{"formula": "Hg2ZnTe3", "sg": "C2", "case": "neutral Hg-on-Zn antisite, under -2% of biaxial strain in the (100) plane (on the ordered crystal's own axes), 24-atom cell, from the pure elements", "xc": "PBEsol", "formation energy [eV]": 0.37}
{"formula": "GaSb", "case": "(110) film, about 9 Å thick, with As for the outermost Sb", "xc": "PBEsol", "electron affinity [eV]": 4.16}
{"formula": "(1 1 0)-oriented Li2ScAg2 surface", "sg": "#12", "case": "3.5 Å slab", "xc": "PBEsol", "density of states within about 0.2 eV of the Fermi level [states/eV per atom]": 0.776}
{"formula": "(1 0 0)-oriented Cd3SeTe2 surface", "sg": "#119", "case": "6.8 Å slab", "xc": "PBEsol", "ionization energy [eV]": 5.29}
{"formula": "In2GaAlP4", "sg": "P3m1", "case": "(11-20) surface, 10.1 Å film", "xc": "HSE06@PBE", "computed band gap [eV]": 2.17, "experimental value": "bulk Al0.25Ga0.25In0.5P (alloy, F-43m): band gap 2.25 eV (disordered alloy, at direct-indirect crossover composition)"}
{"formula": "ordered ZnS0.5Se0.5", "sg": "#156", "case": "neutral S vacancy (site 1 of 3), 48-atom simulation cell, with respect to the elemental phases", "xc": "r²SCAN+rVV10", "formation energy [eV]": 4.14}
{"formula": "Na2SeO4", "sg": "#70", "xc": "PBE", "density [g/cm³]": 3.060, "mean distance to the nearest neighbour [Å]": 1.875, "lattice constant a [Å]": 6.200, "lattice constant b [Å]": 10.35, "lattice constant c [Å]": 12.78, "mean distance from Se to its 4 nearest neighbours [Å]": 1.678, "experimental value": "density 3.213 g/cm³ (orthorhombic, 290.55 K), a = 6.099, b = 10.163, c = 12.59 Å (diffraction, on the paper's own axes)"}
{"formula": "2H-WSSe", "case": "atomically thin sheet, 1 monolayer", "xc": "PBE", "remark": "doubtful", "ionization energy [eV]": 5.06}
{"formula": "Fe2Ni3", "sg": "#166", "case": "neutral Fe vacancy, 35-atom host supercell, Ni-rich regime", "xc": "PBE", "formation energy [eV]": 1.68}
{"formula": "GaAlPAs", "sg": "Pmm2", "case": "neutral Ga-on-As antisite, 32-atom cell, from the pure elements", "xc": "rSCAN", "remark": "doubtful: it includes the strain energy of another functional's geometry", "formation energy [eV]": 3.04}
{"formula": "beta-tin Si", "sg": "#141", "xc": "PBEsol", "lattice constant a [Å]": 4.769, "lattice constant c [Å]": 2.643, "density [g/cm³]": 3.104, "mean distance to the nearest neighbour [Å]": 2.474, "shortest distance between two atoms [Å]": 2.474, "experimental value": "Si (amorphous): density 2.3 g/cm³ (298 K)"}
{"formula": "yuanjiangite (AuSn)", "case": "neutral B interstitial, 32 atoms per supercell", "xc": "PBE", "density of states within about 0.4 eV of the Fermi level [states/eV per atom]": 0.380}
{"formula": "NbSiC2", "sg": "R3m", "case": "P substituting for C (next to 3 Nb and 1 Si), 1 in 14", "xc": "optB88-vdW", "density of states within about 0.4 eV of the Fermi level [states/eV per atom]": 0.415}
{"formula": "(11-20)-oriented Al2CS surface", "sg": "#166", "case": "6.4 Å slab", "xc": "PBEsol", "remark": "doubtful: it includes the strain energy of another functional's geometry", "surface energy [J/m2]": 1.65}
{"formula": "ZrTi3O8", "sg": "Cm", "case": "neutral Zr vacancy, 48-atom cell", "xc": "PBE", "remark": "doubtful", "net spin moment of the cell [μB]": 2}
{"formula": "HfZrSi2O8", "sg": "#119", "case": "neutral antisite Hf on the Si sublattice (site 1 of 2), 36-atom simulation cell, with respect to the elemental phases", "xc": "WC", "remark": "doubtful: it includes the strain energy of another functional's geometry", "formation energy [eV]": 0.79}
{"formula": "(1 0 0)-oriented ferroelectric orthorhombic HfO2 surface", "case": "10.4 Å slab", "xc": "r2SCAN", "computed band gap [eV]": 4.67, "experimental value": "bulk HfO2 (amorphous): band gap 5.7 eV (electron energy loss spectroscopy)"}
{"formula": "thortveitite-type In2Si2O7", "xc": "LDA", "mean distance from Si to its 4 nearest neighbours [Å]": 1.629}
{"formula": "(11-20)-oriented wurtzite InSb surface", "case": "4.6 Å slab", "xc": "WC", "ionization energy [eV]": 4.92, "experimental value": "InSb (F-43m): ionisation energy 4.77 eV"}
{"formula": "LiH", "sg": "#166", "case": "neutral H vacancy, -2.4% biaxial (111) strain, 54-atom supercell, H-rich conditions", "xc": "PBEsol", "formation energy [eV]": 1.47}
{"formula": "(1 1 0)-oriented zincblende Si0.5Ge0.5 surface", "case": "H-capped slab of thickness 4.0 Å", "xc": "PBE", "surface energy relative to the bulk and H2 molecules [J/m²]": 0.200}
{"formula": "MnAu2Al", "sg": "Fm-3m", "case": "(110) surface, 6.8 Å film", "xc": "PW91", "remark": "doubtful: it includes the strain energy of another functional's geometry", "surface energy [J/m2]": 1.16}
{"formula": "gray As", "sg": "#166", "case": "atomically thin sheet, 1 monolayer", "xc": "PBEsol+D3(BJ)", "electron affinity [eV]": 3.82}
{"formula": "ZrSSe", "case": "neutral S vacancy (site 2 of 3) in a sheet, 24-atom simulation cell, with respect to the elemental phases", "xc": "PBE", "remark": "doubtful", "formation energy [eV]": 2.70}
{"formula": "GeCSi10", "sg": "Cm", "xc": "r2SCAN", "transverse speed of sound in a polycrystal [km/s]": 5.194, "elastic Debye temperature [K]": 645.0}
{"formula": "Ti2HfCN2", "sg": "#139", "xc": "PW91", "remark": "doubtful: it includes the strain energy of another functional's geometry", "formation energy [eV/atom]": -1.46}
{"formula": "InAlN2", "sg": "Cm", "case": "O substituting for N (next to 3 Al and 1 In), under +1% of biaxial strain in the (10-10) plane (on the ordered crystal's own axes), 1 in 16", "xc": "PBEsol", "lattice constant a [Å]": 5.703, "lattice constant b [Å]": 3.340, "lattice constant c [Å]": 5.503, "mean distance from the doped site to its 4 nearest neighbours [Å]": 2.121, "change in volume per atom [%]": 0.342}
{"formula": "(0 1 0)-oriented TiNbSi4 surface", "sg": "#38", "case": "5.3 Å slab", "xc": "PBE", "work function [eV]": 4.53}
{"formula": "CSi3", "sg": "#115", "case": "Al dopant on a Si site (next to 2 C), 1 of 24 replaced", "xc": "PBEsol", "density of states within about 0.4 eV of the Fermi level [states/eV per atom]": 0.163}
{"formula": "BP", "sg": "P63/mmc", "case": "sheet, 1 layer", "xc": "LDA", "cleavage energy [J/m2]": 0.18}
{"formula": "(0 1 0)-oriented CdZn2SSe2 surface", "sg": "#8", "case": "8.1 Å slab", "xc": "PBE", "surface energy [J/m2]": 0.29}
{"formula": "Li4SrSe2I2", "sg": "#123", "case": "Cl dopant on an I site (4-fold site), 1 of 8 replaced", "xc": "PBEsol", "lattice constant a [Å]": 4.639, "lattice constant c [Å]": 11.38, "mean distance from the doped site to its 4 nearest neighbours [Å]": 3.121, "change in volume per atom [%]": -1.629}